Calculated properties

BEEF-vdW gives MgCdSe₂ (space group I-42d, No. 122) a max. Γ phonon freq. (computed cell) of 267.7 cm⁻¹.
DFT-r2SCAN gives B₃N₂As (space group P3m1, No. 156) a cell parameter a of 2.848 angstrom, a lattice parameter c of 7.091 angstrom, a ρ_calc of 4.512 g/cm3, a mean distance to the closest neighbouring atom of 1.634 angstrom, a smallest first-neighbour distance of arsenic of 1.891 angstrom and a distance from As to its farthest first-shell neighbor of 2.065 angstrom.
DFT-HSE06 gives NbRu2Al (space group Fm-3m) (-0.8% uniaxial strain along [001]) (remark: doubtful) a theoretical band gap of 0.24 eV.
DFT-HSE06 predicts that BaW₂Se₆ (space group C2/m, No. 12) has a theoretical band gap of 1.04 eV.
PET-OMat-S (machine-learned potential) predicts that Mn₂CoGe (space group F-43m, No. 216) (-2% biaxial strain in the (001) plane) has an atomic volume of 11.6 Å³/atom.
r2SCAN+D3(BJ) predicts that N2S3O2 (space group C2/c) (at 4 GPa) (remark: without LO-TO splitting) has a highest phonon wavenumber at q = 0 (without LO–TO splitting) of 1206 cm⁻¹.
r2SCAN+rVV10 predicts that inverse Heusler Mn₂RuSn (space group F-43m, No. 216) (-0.5% biaxial strain in the (111) plane) has a DOS near EF (about ±0.2 eV) of 0.313 states/eV per atom, a ⟨vF⟩ of 4.967 10⁵ m/s, a spin polarization near the Fermi level of 68.63 % and a max. atomic spin moment ms of 3.981 Bohr magnetons.
r2SCAN+SOC gives Au₂Ge₂BiSb (space group Pm, No. 6) (-1% uniaxial strain along [001]) a theoretical band gap of 0.00 eV.
DFT-HSE06 predicts that Rb₆H₄IBr (space group C2/m, No. 12) (on the lattice of Cs6H4IBr) has a theoretical band gap of 3.93 eV.
optB88-vdW predicts that SiSe₂ (space group P-3m1, No. 164) has a lowest q = 0 optical phonon frequency ν_opt (minus sign if imaginary) of 125.2 cm⁻¹.
DFT-r2SCAN gives RbLaPbF₆ (space group P3, No. 143) (on the lattice of CsLaPbF6) a total (electronic + ionic) dielectric constant of 19.6.
DFT-HSE06 gives LaNiPtGa (space group R3m, No. 160) an E_f of -0.86 eV atom⁻¹.
BEEF-vdW predicts that 1T-GeTe2 (space group P-3m1) has an E_f of 0.06 eV atom⁻¹.
Experiment gives unstrained TiS2 (C6, P-3m1) an optical gap of 0.7 eV (298 K, Ti1+xS2, x near 0). AM05 predicts that 1T-TiS₂ (+2% uniaxial strain along [11-20]) has a theoretical band gap of 0.00 eV.
Experiment gives AgNO3 (Pbca) a volume of 12.97 Å³/atom (diffraction). MACE-MPA-0 (machine-learned potential) gives AgNO₃ (space group R3c, No. 161) an atomic volume of 14.4 Å³/atom.
EAM (force field) gives MoTa₂W₃ (space group P2/m, No. 10) (remark: without LO-TO splitting) a highest phonon wavenumber at q = 0 (without LO–TO splitting) of 239 cm⁻¹.
DFT-PBEsol gives LaHfNbO₆ (space group P-31c, No. 163) (+1% biaxial strain in the (0001) plane, other dimensions held) an E_strain of 3.548 meV per atom and an average in-plane stress (σxx + σyy)/2 (tensile > 0) of 3.951 GPa.
DFT-HSE06 gives Cd₂Zn₄S₃Se₃ (space group P3m1, No. 156) (+1% biaxial strain in the (10-10) plane) a theoretical minimum direct band gap of 1.617 eV, an E_strain of 1.558 meV per atom and an average in-plane stress (σxx + σyy)/2 (tensile > 0) of 1.064 GPa.
AM05 gives LaZn2GaAl (space group Imm2) (remark: doubtful: it includes the strain energy of another functional's geometry) an E_f of -0.48 eV atom⁻¹.
Experimentally, unstrained ZrPt3 (Pm-3m) has a volume of 15.88 Å³/atom (diffraction). EAM (force field) gives Cu3Au-type ZrPt₃ (-1.5% biaxial strain in the (001) plane) an atomic volume of 17.4 Å³/atom.
DSH gives Ca2MgH6 (space group P-3m1) a theoretical minimum direct band gap of 4.430 eV.
PET-OMat-S (machine-learned potential) predicts that MgHgGe₂As₄ (space group I-4, No. 82) has an E_f of -0.11 eV atom⁻¹.
B3LYP predicts that Mg3Se2Te (space group Imm2) (remark: without LO-TO splitting) has a highest phonon wavenumber at q = 0 (without LO–TO splitting) of 284 cm⁻¹.
BLYP predicts that BaTiPb₂O₆ (space group P4mm, No. 99) (remark: doubtful: the gap is so narrow that the bands may be crossed or inverted) has a theoretical band gap of 0.11 eV.